{"formula": "MgBeGe₂P₄", "sg": "I4̄", "case": "-3.6% biaxial strain in the (001) plane, other dimensions held", "xc": "r2SCAN", "static dielectric constant": 10.7}
{"formula": "TiRuCN", "sg": "Pmm2", "xc": "PBEsol", "formation energy [eV atom⁻¹]": -0.27}
{"formula": "Mg₂CuI₆", "sg": "C2/m", "xc": "r²SCAN+rVV10", "atomic volume [Å³ per atom]": 32.5}
{"formula": "hexagonal diamond elemental silicon", "sg": "P6₃/mmc", "case": "+1.5% biaxial strain in the (0001) plane, other dimensions held", "xc": "PET-OMat-S (machine-learned potential)", "remark": "without LO-TO splitting", "highest Γ-point phonon frequency [cm^-1]": 487, "experimental value": "unstrained Si (4-layer polytype, P63/mmc): highest zone-centre phonon 516 cm⁻¹ (powder, Raman at room temperature)"}
{"formula": "GaAlTe2Se", "sg": "Cmc21", "xc": "rVV10", "calculated energy gap [eV]": 0.51}
{"formula": "Hf₂CSe", "sg": "R3̄m", "xc": "r2SCAN", "atomic volume [Å³ per atom]": 16.1}
{"formula": "LuCuO₂", "sg": "P6₃/mmc", "xc": "TPSSh", "calculated direct band gap [eV]": 3.648}
{"formula": "ordered Cs₀.₇₅Rb₀.₂₅AsH", "sg": "P1", "case": "at 2 GPa", "xc": "r2SCAN", "min. optical phonon freq. at Γ (imag. as negative) [cm^-1]": 43.20}
{"formula": "trigonal barium silicide", "sg": "P3̄m1", "case": "+0.75% biaxial strain in the (0001) plane", "xc": "HSE06", "average DOS within approximately ±0.2 eV of the Fermi level [states/eV per atom]": 0.204, "average v_F [10⁵ m/s]": 6.181, "strain energy E_s [meV per atom]": 1.231, "average in-plane normal stress (+ tensile, − compressive) [GPa]": 1.042}
{"formula": "ordered Rb₀.₇₅K₀.₂₅I", "sg": "Cmmm", "xc": "r2SCAN", "static dielectric constant": 4.9}
{"formula": "ScPdAg₄", "sg": "F4̄3m", "xc": "HSE06", "min. optical phonon freq. at Γ (imag. as negative) [cm^-1]": -25.85}
{"formula": "BaMg₂Si₂", "sg": "I4/mmm", "xc": "SCAN+rVV10", "average DOS within approximately ±0.2 eV of the Fermi level [states/eV per atom]": 0.167}
{"formula": "TaWSi₂C₄", "sg": "P3m1", "xc": "PBEsol", "formation energy [eV atom⁻¹]": 0.11}
{"formula": "zirconium(IV) oxide", "sg": "P4₂/nmc", "case": "+3% uniaxial strain along [100]", "xc": "HSE12", "calculated energy gap [eV]": 6.07, "experimental value": "unstrained ZrO2 (tetragonal, P42/nmc): band gap 5.78 eV (direct)"}
{"formula": "Ta2WNbC2", "sg": "Pm", "xc": "PBEsol", "formation energy [eV atom⁻¹]": -0.51}
{"formula": "ordered Rb₀.₅K₀.₅HCl₂", "sg": "I422", "xc": "rSCAN", "calculated energy gap [eV]": 6.20}